PrPdPtB [P3_212] was studied in PBE, where its cell volume per atom equals 18 Å3/atom.

Within r2SCAN+U, LiVPO3F4 [P1] is found to have a computed minimum direct energy gap of 1.28 eV.

Within r2SCAN+rVV10, La3Au3As4 [P-3m1] is found to have a net magnetization of 0.0 Bohr magnetons per atom.

Co3Ni3Pt2 [R-3m] was studied in r2SCAN, where its calculated density equals 12.89 g/cc, its atomization energy per atom equals 5.02 eV per atom and its density of states at the Fermi level equals 0.844 per eV per atom.

Within a learned potential, on a structure that the potential relaxed and DFT didn't, Sc2Rh3Ge5 [Cmc2_1] is found to have a MLIP-relaxed volume (no DFT relaxation) of 16.13 Å3/atom, a MLFF formation energy E_form of the MLFF-optimised structure without DFT re-optimisation of -0.733 eV per atom and a ML-potential decomposition energy (negative if stable, structure relaxed by the potential and not by DFT) of 38 meV per atom.

Within r2SCAN, Ca2Rh3Al [R-3m] is found to have a net magnetization of 0.0 Bohr magnetons per atom.

WTe2 [R3m] was studied in r2SCAN+D4, where its computed ΔE (lowest direct gap − fundamental gap, free-standing 1L) equals 0.00 eV, its monolayer ionization potential equals 4.84 eV, its vacuum level offset ΔE_vac between the two sides of an isolated layer equals 0.00 eV, its computed Eg(monolayer) − Eg(bulk) equals 0.05 eV and its isolated-layer net areal moment density m/A equals 0 μB per nm².

TlU2O6 [Fm-3m] was studied in r2SCAN, where its calculated density equals 8.44 g/cc and its atomization energy per atom equals 6.30 eV per atom.

Tl2PbTeBr2 [I4/mmm] was studied in r2SCAN, where its net magnetization equals 0.0 Bohr magnetons per atom.

La4I9Br3 [P1] was studied in PBEsol, where its enthalpy of formation equals -1.7 eV per atom.

Ir3PtB4 [P63/mmc] was studied in r2SCAN, where its computed bandgap equals 0.0 eV.

TaVW2 [Immm] was studied in r2SCAN, where its calculated density equals 15.86 g/cc, its atomization energy per atom equals 7.20 eV per atom and its density of states at the Fermi level equals 0.86 per eV per atom.

BaSrP2Se6 [P2_1] was studied in r2SCAN+rVV10, where its calculated density equals 4.55 g/cc, its decomposition energy (negative if stable) equals 3 meV per atom and its atomization energy per atom equals 3.92 eV per atom.

Within r2SCAN+U, VWCl5 [Cm] is found to have a net magnetization of 0.0 Bohr magnetons per atom.

Li2CuTaSe4 [P-42m] was studied in r2SCAN+rVV10, where its computed bandgap equals 2.1 eV.

Within PBE, TbPt2Al [Pnma] (remark: 4f levels left out) is found to have a computed bandgap of 0.0 eV.

Within HSE06, NaInS2 [R-3m] is found to have a computed minimum direct energy gap of 3.05 eV.

Au2PbP2 [Cmcm] was studied in r2SCAN+rVV10, where its bulk modulus B equals 98 GPa.

Within r2SCAN, ZnMnS2 [P3m1] is found to have a computed bandgap of 2.2 eV.

Within HSE06, OsSbAs [P212121] is found to have a computed minimum direct energy gap of 1.47 eV.

Within RPBE against the same mixture, KGe3NbO9 [P-6c2] (compare: mixture) is found to have a RPBE reaction energy for formation from the competing phases of -108 meV per atom.

K4SmRhZn2 [P4/nmm] was studied in the learned potential PET-OMat, at its own relaxed structure and not DFT's, where its MLIP-relaxed volume equals 42.94 Å3/atom, its formation energy from a machine learning potential at its own optimized geometries equals -0.167 eV per atom and its ML-potential decomposition energy (negative if stable, all structures relaxed with the same potential) equals 110 meV per atom.

Within PBE, Ba2Cu2Te2Se [R-3m] is found to have an enthalpy of formation of -1.1 eV per atom.

Ru3B2 [P6_3/mmc] was studied in r2SCAN, where its net magnetization equals 0.1 Bohr magnetons per atom.

SrBiRuO6 [P-31m] was studied in r2SCAN, where its net magnetization equals 0.3 Bohr magnetons per atom.

Within PBE, Mg4PdO5 [C2/m] is found to have a net magnetization of 0.0 Bohr magnetons per atom.

Cs2HfF6 [P-3m1] was studied in HSEsol, where its net magnetization equals 0.0 Bohr magnetons per atom.

Within r2SCAN, Mn4GeAs3 [Pmm2] is found to have an enthalpy of formation of -0.4 eV per atom.

Within HSE06, Li2Hf3O7 [P-1] is found to have a cell volume per atom of 13 Å3/atom.

Within r2SCAN, Cs3InCl6 [P2_1/c] is found to have a r2SCAN-calculated ε_inf of 2.58.

In the lab, LuFeO3 (P63cm) shows an ordered moment of 2.84 μB (for Fe, at 6 K, by neutron diffraction, on a bulk sol-gel sample). In the lab, LuFeO3 (Pnma) shows a saturation magnetisation of 0.0119 T (orthoferrite, weak net moment). LuFeO3 [P63/mmc] was studied in r2SCAN+rVV10, where its maximum atomic magnetic moment μ_max equals 3.72 Bohr magnetons, its magnetization equals 0.00 T and its FM stabilisation energy against the most favourable competing order equals -253.5 meV per magnetic atom.

Within r2SCAN, LaLu2Y2S5 [I4/mmm] is found to have a cell volume per atom of 21 Å3/atom.